{"formula": "lutetium scandium nitride (LuSc2N3)", "sg": "Immm, No. 71", "case": "+2.4% uniaxial strain along [001]", "xc": "MACE-MPA-0 (machine-learned potential)", "frequency of the lowest Γ-point optical mode (negative values denote imaginary frequencies) [cm⁻¹]": 162.9}
{"formula": "Sc3YB2N6", "sg": "Cm", "case": "-1% biaxial strain in the (100) plane", "xc": "LDA", "effective mass of electrons [m_0]": 1.17}
{"formula": "ordered Cd0.6Hg0.4S0.6Se0.4", "sg": "R3m, No. 160", "case": "-1% biaxial strain in the (0001) plane", "xc": "PET-MAD-S 1.6+D3(BJ) (machine-learned potential)", "remark": "without LO-TO splitting", "maximum zone-center phonon frequency (no LO-TO splitting) [cm⁻¹]": 292}
{"formula": "RbAlSiO4", "sg": "P63", "case": "-3% uniaxial strain along [11-20]", "xc": "GGA-PBE", "strain energy per atom [meV per atom]": 4.280, "stress along the uniaxial loading direction (positive for tension) [GPa]": -2.662}
{"formula": "lead zirconium titanium oxide (Pb3ZrTi2O9)", "sg": "P4mm, No. 99", "case": "+0.8% uniaxial strain along [001]", "xc": "MACE-MPA-0 (machine-learned potential)", "cell volume per atom [A^3/atom]": 14.8}
{"formula": "LaNaPI", "sg": "P4/mmm, No. 123", "case": "on the lattice of NaLaAsI", "xc": "GGA-PBE", "elastic modulus C33 [GPa]": 59.14, "elastic modulus C44 [GPa]": 13.98, "ν (Hill average)": 0.237, "v_L (polycrystal) [km/s]": 3.875, "polycrystalline transverse sound velocity [km/s]": 2.275, "elastic Debye temperature θ_D [K]": 237.4}
{"formula": "w-BN", "xc": "vdW-DF-cx", "calculated minimum direct band gap [eV]": 8.327, "experiment": "BN (hexagonal (h-BN), P63/mmc): smallest direct gap = 6.4 eV (film, 300 K, photocurrent spectroscopy)"}
{"formula": "GeSi3", "sg": "P3m1", "case": "at 1 GPa", "xc": "GGA-PBEsol", "calculated minimum direct band gap [eV]": 0.641}
{"formula": "potassium gold fluoride (K2AuF5)", "sg": "Cmcm, No. 63", "xc": "r2SCAN+D4+SOC", "remark": "doubtful: it includes the strain energy of another functional's geometry", "E_f [eV/atom]": -2.12}
{"formula": "silver gold oxide (AgAu3O2)", "sg": "R-3m, No. 166", "case": "+1.5% biaxial strain in the (0001) plane", "xc": "revPBE", "cell volume per atom [A^3/atom]": 19.0}
{"formula": "titanium tantalum silicide (TiTaSi4)", "sg": "P21/m, No. 11", "case": "P21/m order with 67% unlike pairs", "xc": "PET-OMat-S (machine-learned potential)", "E_f [eV/atom]": -0.44}
{"formula": "FeOCl", "case": "free-standing 2D crystal", "xc": "GGA-PBEsol", "remark": "not the ground state", "electronic DOS in a window of about ±0.2 eV centered on the Fermi energy [states/eV per atom]": 1.002, "spin polarisation near the Fermi level [%]": -44.84, "maximum site-projected spin moment [Bohr magnetons]": 3.310}
{"formula": "pyrite-type PdSe2", "xc": "r²SCAN", "frequency of the lowest Γ-point optical mode (negative values denote imaginary frequencies) [cm⁻¹]": 72.12}
{"formula": "TaCuS2", "sg": "P63mc", "xc": "GGA-PBE", "unit-cell edge length a [Å]": 3.376, "lattice parameter c [Å]": 13.34, "mass density [g/cc]": 7.787, "avg. NN distance r_NN [Å]": 2.314, "distance from sulfur to the closest atom in its first coordination shell [Å]": 2.211, "largest S–ligand distance in the first coordination shell [Å]": 2.524}
{"formula": "Nb2RuCo3", "sg": "P63/mmc", "xc": "GGA-PBEsol", "electronic DOS in a window of about ±0.4 eV centered on the Fermi energy [states/eV per atom]": 1.288, "spin polarisation near the Fermi level [%]": -3.26, "maximum site-projected spin moment [Bohr magnetons]": 0.312}
{"formula": "InSbSeTe2", "case": "free-standing 2D crystal", "xc": "r²SCAN", "remark": "doubtful", "ionization potential (IP) [eV]": 5.02}
{"formula": "scandium nitride (ScN)", "sg": "P63/mmc, No. 194", "case": "started as P-3m1", "xc": "r²SCAN", "remark": "doubtful: it includes the strain energy of another functional's geometry", "energy relative to the rock-salt phase [meV per atom]": 283.3}
{"formula": "CuInTe2", "sg": "C2/m", "case": "+1% biaxial strain in the (100) plane", "xc": "PBE+D4", "cell volume per atom [A^3/atom]": 24.7, "experiment": "unstrained CuInTe2 (I-42d): volume = 29.33 Å³/atom (diffraction)"}
{"formula": "FeP", "sg": "P63/mmc", "xc": "GGA-PBEsol", "calculated electronic band gap [eV]": 0.00}
{"formula": "InBSb2", "sg": "P3m1", "xc": "GGA-PBEsol", "E_f [eV/atom]": 0.45}
{"formula": "phoenicochroite (Pb2CrO5)", "case": "+1.6% uniaxial strain along [100]", "xc": "LDA", "calculated minimum direct band gap [eV]": 1.743}
{"formula": "CaRbBr2I", "sg": "Pmma, No. 51", "case": "+2.4% uniaxial strain along [001], other dimensions held", "xc": "GGA-PBE", "avg. NN distance r_NN [Å]": 3.097, "distance from rubidium to the closest atom in its first coordination shell [Å]": 3.697, "largest Rb–ligand distance in the first coordination shell [Å]": 4.319}
{"formula": "ordered AlTa0.5Nb0.5O4", "sg": "Cm, No. 8", "case": "-1.5% biaxial strain in the (001) plane", "xc": "WC", "effective mass of electrons [m_0]": 1.35}
{"formula": "lead magnesium iron hydride (PbMgFeH6)", "sg": "F-43m, No. 216", "xc": "HSEsol", "calculated electronic band gap [eV]": 2.41}